Ni2FeO4 (space group C2/m) by r2SCAN+U -> theoretical band gap 0.0 eV
MnF2 (space group Fd-3m) by r2SCAN+U -> theoretical band gap 4.5 eV [experimental value: MnF2 (rutile, P42/mnm): band gap = 9.0 eV]
TiFeNiGa (space group F-43m) by r²SCAN -> theoretical band gap 0.0 eV
MgSc2S4 (space group Fd-3m) by HSEsol -> theoretical band gap 2.5 eV [experimental value: band gap = 3.0 eV (powder, 300 K, optical)]
Ac2Pt3Si (space group P6/mmm) by r²SCAN -> theoretical band gap 0.0 eV
MoBe3 (space group R-3m) by r²SCAN -> theoretical band gap 0.0 eV
BaPd2P4 (space group I4/mmm) by r²SCAN -> theoretical band gap 0.0 eV
Rb2NiCl6 (space group Fm-3m) by HSE06 -> theoretical band gap 1.7 eV
CsCdI3 (space group P-1) by HSE06 -> theoretical band gap 4.1 eV
CsKMg2F6 (space group Fm-3m) by HSE06 -> theoretical band gap 8.8 eV
Rb(HF)F·H2O (space group Pc) by DD-r2SCANH with spin-orbit coupling -> theoretical band gap 11.3 eV
LiCrBO4 (space group I-4) by PBE -> theoretical band gap 1.4 eV